Computed values

Formula  Symmetry  System  Functional  Remark  Calculated band gap [eV]  experiment
FrRbAg₂Te₂  P-3m1  under +1.12% shear between [11-20] and [1-100]  r2SCAN+SOC  -  0.67  -
SrCO3  R3m  -  DD-r2SCANH  -  8.24  -
Rb₃GaH₆  Fm-3m  -  WC  -  1.44  -
Na₂HfWO₆  R-3  -  DFT (LDA)  -  2.37  -
Co₃Ag₂Ru₃  P3m1  -  HSE12s  not the ground state  0.00  -
ZrS₂  R-3m  -  TASK  -  1.62  ZrS2 (P-3m1): band gap 1.82 eV
Cs2LiGaF6  Fm-3m  -  MS2  -  6.60  -
LuAl₂Si₂  P-3m1  +1.6% isotropic strain within the (0001) plane  DFT-r2SCAN  -  0.00  -
B20 PtAl  -  under +1.5% shear between [110] and [001]  r2SCAN-L  -  0.00  unstrained PtAl (cubic chiral B20 (FeSi type), P213): band gap 0 eV (metallic, no gap)
ordered In₀.₅Al₀.₅N  I-42d  -  BEEF-vdW  -  1.35  In0.5Al0.5N (alloy, wurtzite, P63mc): optical gap 2.56 eV (film, sputtered on sapphire, degenerate n-type 10^20-10^21 cm-3, Burstein-Moss shifted)
Fe₂Co  P-3m1  -3% isotropic strain within the (0001) plane  DFT-HSE06  -  0.00  -
Ag₂SnGeBr₆  R3  -4.5% uniaxial deformation along [0001]  r2SCAN+SOC  -  2.83  -
TaPd  P4/nmm  +1.6% uniaxial deformation along [100], cell otherwise fixed  HISS  -  0.00  -
SrMgAl₄  P6/mmm  +2% uniaxial deformation along [11-20], cell otherwise fixed  SCAN  -  0.00  -
CdHgSeTe  P3m1  -  revM06  -  1.57  -
K2CaHfS4  P2/m  -  sX-LDA  -  1.64  -
B₂NP  P-4m2  +1% uniaxial deformation along [001]  HSE03  -  1.19  -
α-BeSO₄  -  -  MS2  -  7.66  -
Ga8NP7  P-4m2  on the lattice of Al8NP7  HSE12  -  1.71  -
ordered BeTe₀.₅Se₀.₅  Cmmm  -  DFT-PBEsol  -  2.21  -
Pd₂PtAg  P4/mmm  -  r2SCAN+rVV10  -  0.00  -
Zn₃GaO₄  I-42m  -  DFT-PBEsol  -  0.00  -
InAl₂As₃  I-4m2  -  DD-r2SCANH  -  2.00  -
Sr₂Ag  I4/mmm  -  DFT-HSE06  -  0.00  -
Ga₃BP₃Sb  P3m1  -  TPSS  -  0.00  -
LiHfNO  Pmmn  -  DFT-HSE06  -  3.15  -
Al₂SnI₆  R3  -  PBE0  -  3.48  -
ZnCd₄SSe₄  Imm2  under +3% shear between [100] and [010]  DD-RSH-CAM  -  1.73  -
Ti₅Pb  Cmmm  -  PBEsol+DMFT  -  0.00  -
Ba₂AuBi  Fm-3m  -  SCAN  -  0.58  -
W₂InSi₃  P4mm  -  HSE03  -  0.00  -
Föppl-structure LiO  -  +1.6% isotropic strain within the (0001) plane  DD-RSH-CAM  -  7.03  unstrained LiO (P63/mmc): optical gap 3.0 eV (powder, 295 K, UV/Vis diffuse reflectance)